Calculated properties

At the PET-OMat-S (machine-learned potential) level, Fe2PtNi (space group Pmmm) shows a G_VRH of 84.36 GPa and an aggregate Young's modulus Y (VRH) of 218.4 GPa.
At the GGA-PBEsol level, InN (space group F-43m) (remark: doubtful) shows a G_VRH of 49.02 GPa, an aggregate Young's modulus Y (VRH) of 131.2 GPa, a C11 of 169.6 GPa, a C12 of 118.4 GPa, a C44 of 75.66 GPa and a Hill-averaged Poisson ratio of 0.339.
According to PBE+D3(BJ), SnGeS2Se2 (space group Pm) has a G_VRH of 22.11 GPa, an aggregate Young's modulus Y (VRH) of 55.54 GPa and a Hill-averaged Poisson ratio of 0.256.
According to SevenNet-l3i5 (machine-learned potential), Pt₂Pd₃NiSi₃ (space group Amm2) has a G_VRH of 37.45 GPa, an aggregate Young's modulus Y (VRH) of 105.5 GPa, a maximum phonon frequency at Γ (simulation cell) of 388.9 cm^-1, an excess enthalpy over a mechanical mixture of Amm2 Pd₄Pt₂Si₃ and Amm2 Ni₄Pt₂Si₃ of -24.88 meV per atom, a Hill-averaged Poisson ratio of 0.408 and a longitudinal wave speed c_L in a polycrystal of 4.651 km/s.
According to GGA-PBEsol, Si3Ge2C3 (space group Fmm2) has a G_VRH of 117.2 GPa, an aggregate Young's modulus Y (VRH) of 281.4 GPa and an excess enthalpy over a mechanical mixture of P-4m2 Si₃Ge and P-4m2 GeC₃ of -124.2 meV per atom.
At the RPBE level, ordered GeTe₀.₇₅S₀.₂₅ (space group Pm-3m) shows a G_VRH of 39.59 GPa, an aggregate Young's modulus Y (VRH) of 92.64 GPa, a Hill-averaged Poisson ratio of 0.170, a longitudinal wave speed c_L in a polycrystal of 4.223 km/s, an isotropic aggregate V_S of 2.663 km/s and a θ_D from elastic constants of 293.7 K.
According to PET-OMat-S+D3(BJ) (machine-learned potential), ordered In₀.₂Ga₀.₄Al₀.₄As (space group R3m) has a G_VRH of 35.19 GPa, an aggregate Young's modulus Y (VRH) of 89.52 GPa, a C11 of 117.2 GPa, a C12 of 41.51 GPa, a C13 of 34.70 GPa and a C33 of 132.8 GPa.
At the MACE-MPA-0 (machine-learned potential) level, Ga₂AlIn₃P₂As₄ (space group C222) shows a G_VRH of 27.65 GPa, an aggregate Young's modulus Y (VRH) of 72.35 GPa, a maximum phonon frequency at Γ (simulation cell) of 330.8 cm^-1, an excess enthalpy over a mechanical mixture of P2 In₃Ga₃P₂As₄ and P2 In₃Al₃P₂As₄ of 4.377 meV per atom, a Hill-averaged Poisson ratio of 0.309 and a H_V (empirical estimate) of 4.175 GPa.
According to PET-OMat-S (machine-learned potential), Fe₂MoHfSb₂ (space group R3m) has a G_VRH of 70.21 GPa, an aggregate Young's modulus Y (VRH) of 180.4 GPa, a C11 of 233.1 GPa, a C12 of 85.40 GPa, a C13 of 99.29 GPa and a C33 of 222.9 GPa.
At the MACE-MPA-0+D3(BJ) (machine-learned potential) level, Sb₂STe₂ (space group R3m) shows a G_VRH of 19.16 GPa, an aggregate Young's modulus Y (VRH) of 50.62 GPa, a C11 of 75.56 GPa, a C12 of 32.16 GPa, a C13 of 37.18 GPa and a C33 of 61.30 GPa.
At the PET-OMat-S (machine-learned potential) level, Fe₆RuOsC₈ (space group R3) shows a G_VRH of 110.5 GPa, an aggregate Young's modulus Y (VRH) of 281.0 GPa, a C11 of 383.1 GPa, a C12 of 134.0 GPa, a C13 of 84.39 GPa and a C33 of 477.2 GPa.
According to GFN1-xTB (tight binding), ordered Ga₀.₈₇₅Al₀.₁₂₅Sb₀.₁₂₅P₀.₂₅As₀.₆₂₅ (space group Pm) has a G_VRH of 29.95 GPa, an aggregate Young's modulus Y (VRH) of 77.08 GPa and a maximum phonon frequency at Γ (simulation cell) of 370.5 cm^-1.
At the SevenNet-0 (machine-learned potential) level, Co₃IrPd (space group P2/m) shows a G_VRH of 67.01 GPa, an aggregate Young's modulus Y (VRH) of 180.4 GPa, a maximum phonon frequency at Γ (simulation cell) of 272.3 cm^-1 and an excess enthalpy over a mechanical mixture of R-3m Ir₂Co₃ and R-3m Pd₂Co₃ of 26.02 meV per atom.
According to MACE-MPA-0 (machine-learned potential), ordered Mg₀.₅Zn₀.₅Se (space group P3m1) has a G_VRH of 20.52 GPa, an aggregate Young's modulus Y (VRH) of 54.21 GPa, a C11 of 80.49 GPa, a C12 of 39.92 GPa, a C13 of 30.56 GPa and a C33 of 91.75 GPa.
According to MACE-MPA-0 (machine-learned potential), LaSi₂NbO₈ (space group I-4m2) has a G_VRH of 54.74 GPa, an aggregate Young's modulus Y (VRH) of 147.7 GPa, a C11 of 268.5 GPa, a C12 of 46.77 GPa, a C13 of 123.0 GPa and a C33 of 417.1 GPa.
According to GGA-PBEsol, ScLaBr₄Cl₂ (space group Pm) has a G_VRH of 8.60 GPa, an aggregate Young's modulus Y (VRH) of 21.17 GPa, a maximum phonon frequency at Γ (simulation cell) of 251.8 cm^-1, a Hill-averaged Poisson ratio of 0.231, a longitudinal wave speed c_L in a polycrystal of 2.449 km/s and an isotropic aggregate V_S of 1.448 km/s.
Measurements on CaCsF3 (Pm-3m) find a shear modulus of 30.6 GPa (Voigt average of measured elastic constants), a C11 of 102 GPa, a C12 of 25.3 GPa and a C44 of 25.5 GPa. At the SevenNet-l3i5 (machine-learned potential) level, cubic perovskite CaCsF₃ shows a G_VRH of 26.98 GPa, an aggregate Young's modulus Y (VRH) of 67.45 GPa, a C11 of 90.22 GPa, a C12 of 22.33 GPa and a C44 of 23.13 GPa.
According to GFN1-xTB (tight binding), ordered AlAs₀.₇₅P₀.₂₅ (space group P-43m) has a G_VRH of 30.46 GPa, an aggregate Young's modulus Y (VRH) of 79.59 GPa, a maximum phonon frequency at Γ (simulation cell) of 386.3 cm^-1, an excess enthalpy over a mechanical mixture of F-43m AlAs and F-43m AlP of -20.07 meV per atom, a Hill-averaged Poisson ratio of 0.306 and a H_V (empirical estimate) of 4.600 GPa.
At the PET-OMat-S+D3(BJ) (machine-learned potential) level, SnZrS₂Se₂ (space group P2/m) shows a G_VRH of 20.77 GPa, an aggregate Young's modulus Y (VRH) of 52.24 GPa and a Hill-averaged Poisson ratio of 0.258.
According to PET-OMat-S (machine-learned potential), Al₄Cu₂NiRu (space group Cmmm) has a G_VRH of 63.52 GPa and an aggregate Young's modulus Y (VRH) of 166.9 GPa.
According to GGA-PBEsol, ordered Sc₀.₈Al₀.₂N (space group I4/mmm) has a G_VRH of 165.6 GPa, an aggregate Young's modulus Y (VRH) of 395.5 GPa, a C11 of 438.3 GPa, a C12 of 82.67 GPa, a C13 of 119.0 GPa and a C33 of 421.1 GPa.
At the PET-OMAD-S+D3(BJ) (machine-learned potential) level, ordered CsPbBr₂.₇₅Cl₀.₂₅ (space group Pm) shows a G_VRH of 8.93 GPa, an aggregate Young's modulus Y (VRH) of 23.23 GPa, a maximum phonon frequency at Γ (simulation cell) of 162.1 cm^-1, an excess enthalpy over a mechanical mixture of Pnma CsPbBr₃ and Pnma CsPbCl₃ of 2.006 meV per atom, a Hill-averaged Poisson ratio of 0.301 and a longitudinal wave speed c_L in a polycrystal of 2.374 km/s.
According to PET-MAD-S 1.6+D3(BJ) (machine-learned potential), HgCdPCl (space group R3m) has a G_VRH of 9.99 GPa, an aggregate Young's modulus Y (VRH) of 27.37 GPa, a C11 of 83.89 GPa, a C12 of 49.69 GPa, a C13 of 13.21 GPa and a C33 of 39.01 GPa.
At the GGA-PBE level, Pb₃SnTe₄ (space group Pm-3m) shows a G_VRH of 24.76 GPa, an aggregate Young's modulus Y (VRH) of 61.47 GPa, a maximum phonon frequency at Γ (simulation cell) of 78.04 cm^-1, a Hill-averaged Poisson ratio of 0.241, a longitudinal wave speed c_L in a polycrystal of 3.117 km/s and an isotropic aggregate V_S of 1.821 km/s.